Q: What does GFN1-xTB (tight binding) give for ordered Sn0.25Si0.75 (Fmm2, orthorhombic)?
A: The shear modulus (Hill average) is 25.07 GPa and the Young's modulus (Hill average) is 67.76 GPa.

Task: estimate the PET-OMat-S (machine-learned potential) result for Cd3Mg3S5Se (P3m1, trigonal).
Answer: shear modulus (Hill average) 17.84 GPa, Young's modulus (Hill average) 48.02 GPa, elastic constant C11 77.06 GPa, elastic constant C12 43.44 GPa, elastic constant C13 35.26 GPa and elastic constant C33 85.86 GPa

Experiment gives ZnS (P63mc) a shear modulus of 33.3 GPa (single crystal), a Young's modulus of 87.3 GPa (single crystal), a C11 of 124 GPa (wurtzite (2H), single crystal, 298 K), a C12 of 66.3 GPa, a C13 of 46 GPa (single crystal, ultrasonic) and a C33 of 140 GPa (single crystal, ultrasonic).
Q: What does SevenNet-l3i5+D3(BJ) (machine-learned potential) give for wurtzite ZnS (P63mc, hexagonal) (initialized in the wurtzite phase)?
A: The shear modulus (Hill average) is 28.80 GPa, the Young's modulus (Hill average) is 76.62 GPa, the elastic constant C11 is 115.5 GPa, the elastic constant C12 is 60.95 GPa, the elastic constant C13 is 47.08 GPa and the elastic constant C33 is 135.8 GPa.

Q: What does PET-OMat-S (machine-learned potential) give for Co2PCl (P-4m2)?
A: The shear modulus (Hill average) is 28.61 GPa, the Young's modulus (Hill average) is 76.34 GPa, the elastic constant C11 is 97.55 GPa, the elastic constant C12 is 40.46 GPa, the elastic constant C13 is 56.57 GPa and the elastic constant C33 is 263.1 GPa.

Q: What does SevenNet-0 (machine-learned potential) give for TlIn3P4 (P3m1, trigonal)?
A: The shear modulus (Hill average) is 24.46 GPa, the Young's modulus (Hill average) is 63.74 GPa, the elastic constant C11 is 95.42 GPa, the elastic constant C12 is 37.86 GPa, the elastic constant C13 is 35.23 GPa and the elastic constant C33 is 80.07 GPa.

Task: estimate the rigid-ion Morse (force field) result for BaSr2Ti3O9 (P-3m1, trigonal).
Answer: shear modulus (Hill average) 92.46 GPa, Young's modulus (Hill average) 234.0 GPa, elastic constant C11 313.5 GPa, elastic constant C12 104.8 GPa, elastic constant C13 81.66 GPa and elastic constant C33 335.0 GPa

Q: What does PET-OMat-S (machine-learned potential) give for PdFePt2Ni4 (Pmmm, orthorhombic)?
A: The shear modulus (Hill average) is 83.91 GPa, the Young's modulus (Hill average) is 217.1 GPa, the Poisson's ratio (Hill average) is 0.293, the longitudinal speed of sound in a polycrystal is 4.745 km/s, the transverse speed of sound in a polycrystal is 2.565 km/s and the elastic Debye temperature is 364.2 K.

Task: estimate the SevenNet-0 (machine-learned potential) result for YAl7N8 (Cmmm).
Answer: shear modulus (Hill average) 145.9 GPa and Young's modulus (Hill average) 371.0 GPa

Task: estimate the PET-OMat-S (machine-learned potential) result for Pt3Zn3Sn2 (Pmm2, orthorhombic).
Answer: shear modulus (Hill average) 20.41 GPa and Young's modulus (Hill average) 56.97 GPa

Task: estimate the PET-OMAD-S (machine-learned potential) result for Na2O (Pn-3m, cubic) (remark: doubtful: the cell is unstable against strain in DFT).
Answer: shear modulus (Hill average) 17.97 GPa, Young's modulus (Hill average) 45.77 GPa, elastic constant C11 40.83 GPa, elastic constant C12 30.05 GPa, elastic constant C44 37.83 GPa and Poisson's ratio (Hill average) 0.273

Q: What does PET-MAD-S 1.6+D3(BJ) (machine-learned potential) give for ordered Sb2S1.5Se1.5 (Pm, monoclinic)?
A: The shear modulus (Hill average) is 14.43 GPa, the Young's modulus (Hill average) is 36.09 GPa and the Poisson's ratio (Hill average) is 0.251.

Task: estimate the PET-OMat-S (machine-learned potential) result for ordered Na0.6Li0.4Cl (C2/m, monoclinic).
Answer: shear modulus (Hill average) 15.13 GPa, Young's modulus (Hill average) 37.90 GPa, Poisson's ratio (Hill average) 0.253, longitudinal speed of sound in a polycrystal 4.681 km/s, transverse speed of sound in a polycrystal 2.693 km/s and elastic Debye temperature 324.3 K

Task: estimate the MACE-MPA-0 (machine-learned potential) result for LaYCr2O6 (R3).
Answer: shear modulus (Hill average) 77.10 GPa, Young's modulus (Hill average) 200.0 GPa, elastic constant C11 302.3 GPa, elastic constant C12 147.8 GPa, elastic constant C13 102.5 GPa and elastic constant C33 210.4 GPa

Q: What does GGA-PBEsol give for ordered AlSb0.5P0.5 (R3m, rhombohedral)?
A: The shear modulus (Hill average) is 35.26 GPa, the Young's modulus (Hill average) is 89.71 GPa, the elastic constant C11 is 117.6 GPa, the elastic constant C12 is 40.57 GPa and the elastic constant C13 is 35.56 GPa.

Q: What does CHGNet 0.3.0 (machine-learned potential) give for TiV3O8 (P2/m, monoclinic)?
A: The shear modulus (Hill average) is 60.54 GPa, the Young's modulus (Hill average) is 164.3 GPa, the Poisson's ratio (Hill average) is 0.357, the longitudinal speed of sound in a polycrystal is 7.890 km/s, the transverse speed of sound in a polycrystal is 3.722 km/s and the elastic Debye temperature is 571.2 K.

When HfC (Fm-3m) is measured, the shear modulus is 186 GPa (average shear modulus), the Young's modulus is 410 GPa (ceramic), the C11 is 500 GPa (B1 NaCl, 298 K), the C12 is 114 GPa (B1 NaCl, 298 K), the C44 is 180 GPa and the Poisson's ratio is 0.17 (298 K, approximate value).
Task: estimate the PET-OMat-S (machine-learned potential) result for rock-salt HfC (Fm-3m, cubic).
Answer: shear modulus (Hill average) 168.4 GPa, Young's modulus (Hill average) 407.0 GPa, elastic constant C11 490.8 GPa, elastic constant C12 103.6 GPa, elastic constant C44 153.4 GPa and Poisson's ratio (Hill average) 0.208